When a neutral missing N atom (v_N) in ZrTiN2 in R-3m (28-atom cell) is calculated with DFT (PBE), the density of states within about 0.4 eV of the Fermi level is 0.412 states/eV per atom.
When the (010) surface of Ga2ZrScGe2 in Amm2 (3.9 Å film) is calculated with r²SCAN+SOC, the work function is 4.12 eV.
When a neutral missing Sn atom (v_Sn) (site 3 of 3) in SnSiC2 in P3m1 (36-atom cell, from the pure elements) is calculated with DFT (PBE), the formation energy is 5.60 eV.
When a neutral missing Se atom (v_Se) in chalcopyrite GaCuSe2 (32-atom cell) is calculated with DFT (PBEsol), the mean outward shift of the defect site's first shell of neighbours is 0.064 Å and the largest shift of a host atom is 0.640 Å.
When a slab model of the (101) surface of GeO2 (about 7 Å thick, with Se for the outermost O) is calculated with LAK, the calculated smallest direct gap is 1.276 eV.
We ran r²SCAN+SOC on the (0001) surface of hcp Ru (10.6 Å film) and found that its density of states within about 0.2 eV of the Fermi level is 1.086 states/eV per atom.
As measured, GaTe (P63/mmc) has a smallest direct gap of 1.45 eV (film, optical transmission). When an atomically thin sheet of epsilon-GaTe (2 layers) is calculated with optB86b-vdW, the calculated smallest direct gap is 1.327 eV.
In experiments on CsO3Cl (R3m), the formation enthalpy is -411.7 kJ/mol, or -0.8534 eV/atom (298.15 K, National Bureau of Standards evaluation of thermochemical measurements). We ran MACE-MPA-0 (machine-learned potential) on CsO3Cl in Pmn21 (remark: doubtful: it relaxed to a cell whose proportions differ from the given one's by over 8%) and found that its formation energy is -0.94 eV per atom.
We ran DFT (PBEsol) on the (110) surface of AlPdLi2 in F-43m (4.3 Å film) and found that its work function is 3.53 eV.
We ran DFT (PBEsol) on a neutral missing In atom (v_In) in AlInSb2 in P3m1 (36-atom cell, from the pure elements) and found that its formation energy is 1.93 eV.
When a Mg substitutional on Li (Mg_Li) (site 4 of 5) in Li5PCl2 in P2/m (1 in 20) is calculated with revPBE+D3(BJ), the net spin moment of the cell is 1 μB and the largest spin moment on one atom is 0.122 μB.
When the (100) surface of monoclinic As2Te3 (13.9 Å film) is calculated with PET-MAD-S 1.6 (machine-learned potential), the surface energy is 0.09 J/m².
We ran PET-OMAD-S (machine-learned potential) on Ir3Ru in Pm-3m and found that its elastic Debye temperature is 493.5 K.
When a Pt substitutional on Cu (Pt_Cu) (site 1 of 2) in kesterite-type ZnCu2GeSe4 (1 in 8) is calculated with DFT-LDA, the lattice constant a is 5.509 Å, the lattice constant c is 11.02 Å, the mean distance from the doped site to its 4 nearest neighbours is 2.422 Å and the change in volume per atom is 0.933 %.
We ran hybrid DFT (HSE06) on the (010) surface of ZrHfO4 in P21/m (7.1 Å film) and found that its calculated band gap is 5.11 eV.
When a Nb substitutional on W (Nb_W) in W2Ta in Fmmm (under -1.2% of biaxial strain in the (001) plane ({110} on the underlying cubic axes), 6.25% Nb) is calculated with DFT (PBE), the lattice constant a is 3.177 Å, the lattice constant b is 4.519 Å, the lattice constant c is 13.81 Å, the mean distance from the doped site to its 14 nearest neighbours is 2.967 Å and the change in volume per atom is 0.202 %.